Calculated properties

Q: What does LDA give for Ti4ZnCoN2 in Amm2 (+2.4% biaxial strain in the (010) plane)?
A: The electronic DOS in a window of about ±0.2 eV centered on the Fermi energy is 0.662 states/eV per atom.

Q: What does HSE give for Hg4S3Se in I4/mmm (on the lattice of Cd4S3Se)?
A: The electronic DOS in a window of about ±0.2 eV centered on the Fermi energy is 0.335 states/eV per atom.

Task: estimate the HISS result for tetragonal intermetallic BaMgCu in #129 (at the lattice parameters of BaMgAu) (remark: doubtful: it relaxed to a cell whose proportions differ from the given one's by over 8%).
Answer: electronic DOS in a window of about ±0.2 eV centered on the Fermi energy 0.738 states/eV per atom

Q: What does GGA-PBEsol give for orthorhombic tantalum aluminum silicide Ta₂Al₃Si in #69?
A: The electronic DOS in a window of about ±0.2 eV centered on the Fermi energy is 0.322 states/eV per atom.

Q: What does r²SCAN give for orthorhombic As₂Te₂Se in #71?
A: The electronic DOS in a window of about ±0.2 eV centered on the Fermi energy is 0.444 states/eV per atom.

Q: What does r2SCAN+D3(BJ) give for cubic intermetallic CaCu₄In in #216 (+0.75% axial strain in the [001] direction)?
A: The electronic DOS in a window of about ±0.2 eV centered on the Fermi energy is 0.443 states/eV per atom.

Q: What does PBEsol+D3(BJ) give for monoclinic InGaNAs in #6?
A: The electronic DOS in a window of about ±0.2 eV centered on the Fermi energy is 0.182 states/eV per atom.

Task: estimate the optB86b-vdW result for rhombohedral LaFeO3 in R-3c (-2% uniaxial strain along [0001]).
Answer: electronic DOS in a window of about ±0.2 eV centered on the Fermi energy 0.669 states/eV per atom, spin polarization near the Fermi level -55.54 % and maximum local spin moment 2.906 μ_B
In experiments on unstrained LaFeO3 (Pnma), the ordered moment is 4 μB (for Fe, 290 K, neutron powder diffraction).